First-principles data

With HSE, we obtain for triclinic Ag<sub>2</sub>CdGeTeSe<sub>3</sub> (P1) a calculated min. direct gap of 1.19 eV and a calculated energy gap including spin-orbit interaction of 1.06 eV.

With HSE, we obtain for wurtzite-stannite Li<sub>2</sub>CdGeS<sub>4</sub> a calculated min. direct gap of 3.46 eV and a calculated energy gap including spin-orbit interaction of 3.45 eV. As measured, it has a band gap of 3.15 eV and a band gap of 3.1 eV (powder, diffuse reflectance).

With HSE, we obtain for Rb2SiS3 (C2/m) a calculated min. direct gap of 4.00 eV, a calculated energy gap including spin-orbit interaction of 3.93 eV, a D<sub>calc</sub> of 2.66 g/cm^3 and a formation energy with respect to competing phases of -39 meV per atom.

Calculations on monoclinic Ba<sub>6</sub>Si<sub>2</sub>O (P2<sub>1</sub>/c) with HSE yield a calculated min. direct gap of 0.33 eV.

Calculations on orthorhombic BWO (Aea2) with HSE yield a calculated min. direct gap of 3.32 eV and a calculated energy gap including spin-orbit interaction of 3.31 eV.

With HSE, we obtain for trigonal Mg<sub>5</sub>Te<sub>4</sub>Se (P3m1) a calculated min. direct gap of 2.71 eV.

With B3LYP, we obtain for CaZr(AsO4)2 (I-4m2) a calculated min. direct gap of 5.86 eV, a D<sub>calc</sub> of 4.48 g/cm^3 and a formation energy with respect to competing phases of 39 meV per atom.

With HSE, we obtain for rhombohedral CuIn<sub>7</sub>Nb<sub>8</sub>F<sub>48</sub> (R-3) a calculated min. direct gap of 2.19 eV.

Calculations on orthorhombic Bi<sub>2</sub>Sn<sub>2</sub>S<sub>5</sub> (Pnma) with HSE yield a calculated min. direct gap of 1.38 eV.

Calculations on rhombohedral thallium antimony telluride (R-3m) with HSE yield a calculated min. direct gap of 0.32 eV.

Calculations on rhombohedral Rb<sub>2</sub>LaIO<sub>6</sub> (R-3m) with HSE yield a calculated min. direct gap of 4.14 eV.

With HSE, we obtain for monoclinic Ba<sub>3</sub>Sn<sub>2</sub>P<sub>4</sub> (P2<sub>1</sub>/c) a calculated min. direct gap of 1.43 eV and a calculated energy gap including spin-orbit interaction of 1.34 eV.

With r²SCAN, we obtain for orthorhombic strontium zirconium selenide (Pnma) a calculated min. direct gap of 0.48 eV.

With HSE, we obtain for monoclinic Ni(C<sub>2</sub>H<sub>3</sub>N)<sub>2</sub>Br<sub>2</sub>·4H<sub>2</sub>O (P2<sub>1</sub>/c) a calculated min. direct gap of 5.53 eV.

Calculations on monoclinic Na<sub>3</sub>ReN<sub>3</sub> (P2<sub>1</sub>/c) with HSE yield a calculated min. direct gap of 2.93 eV.

Calculations on orthorhombic Cu<sub>2</sub>MgSiSe<sub>3</sub>S (Pmn2<sub>1</sub>) with HSE yield a calculated min. direct gap of 2.42 eV.

Calculations on monoclinic Ag<sub>2</sub>HgSiSe<sub>4</sub> (Pc) with HSE yield a calculated min. direct gap of 1.40 eV and a calculated energy gap including spin-orbit interaction of 1.34 eV.

Calculations on Y2O2(O2) (C2/m) with HSE yield a calculated min. direct gap of 5.87 eV, a D<sub>calc</sub> of 5.22 g/cm^3 and a formation energy with respect to competing phases of 27 meV per atom.

Calculations on tetragonal Ca<sub>3</sub>MgS<sub>4</sub> (P4/mmm) with HSE yield a calculated min. direct gap of 3.37 eV.

With HSE, we obtain for monoclinic zinc pyroarsenate (C2/m) a calculated min. direct gap of 4.67 eV, a D<sub>calc</sub> of 4.94 g/cm^3 and a formation energy with respect to competing phases of 18 meV per atom.

With HSE, we obtain for tetragonal AgZn<sub>2</sub>InS<sub>4</sub> (I-42m) a calculated min. direct gap of 2.22 eV and a calculated energy gap including spin-orbit interaction of 2.21 eV. In the lab, Ag0.5In0.5ZnS2 (alloy) shows an optical gap of 1.95 eV (solid solution of ZnS and AgInS2).

Calculations on SnGeO4 (Cmmm) with r²SCAN yield a calculated min. direct gap of 1.77 eV.

Calculations on tetragonal Ag<sub>2</sub>InAlSe<sub>4</sub> (I-4) with HSEsol yield a calculated min. direct gap of 1.53 eV, a calculated energy gap including spin-orbit interaction of 1.47 eV, a D<sub>calc</sub> of 5.47 g/cm^3 and a formation energy with respect to competing phases of 1 meV per atom.

Calculations on orthorhombic ruthenium tetracarbonyl (Ibam) with HSE yield a calculated min. direct gap of 3.14 eV.

With HSE, we obtain for tetragonal Zn<sub>2</sub>SiTe<sub>4</sub> (I-4) a calculated min. direct gap of 1.82 eV, a calculated energy gap including spin-orbit interaction of 1.46 eV, a D<sub>calc</sub> of 5.33 g/cm^3 and a formation energy with respect to competing phases of 28 meV per atom.

Calculations on orthorhombic Ge<sub>2</sub>Te<sub>2</sub>S (Fdd2) with HSE yield a calculated min. direct gap of 2.27 eV.

With HSE, we obtain for tetragonal CaBeS<sub>2</sub> (I-42d) a calculated min. direct gap of 4.02 eV, a D<sub>calc</sub> of 2.49 g/cm^3 and a formation energy with respect to competing phases of 190 meV per atom.

Calculations on Ruddlesden–Popper Ca<sub>3</sub>Mn<sub>2</sub>O<sub>7</sub> (Cmc2<sub>1</sub>) with HSE yield a calculated min. direct gap of 2.70 eV. Experiment gives it a band gap of 1.29 eV (polycrystal, 295 K, diffuse reflectance).

Calculations on CuIn<sub>5</sub>S<sub>8</sub> thiospinel with HSE yield a calculated min. direct gap of 1.23 eV and a calculated energy gap including spin-orbit interaction of 1.14 eV. When CuIn5S8 (alloy, Fd-3m) is measured, the smallest direct gap is 1.62 eV (300 K, photoresponse edge of a surface barrier) and the band gap is 1.5 eV (optical gap).

With r2SCAN+rVV10, we obtain for triclinic CsGeSe<sub>3</sub> (P-1) a calculated min. direct gap of 1.82 eV.

Calculations on monoclinic BiRuO<sub>4</sub> (P2<sub>1</sub>/c) with HSE yield a calculated min. direct gap of 1.45 eV.

Calculations on HoScO3 (Pnma) with HSE (remark: 4f levels left out) yield a calculated min. direct gap of 6.40 eV. In experiments on HoScO3 (Pnma), the optical gap is 5.95 eV (extrapolated as a direct gap, at an unstated temperature, by spectroscopic ellipsometry, on a film).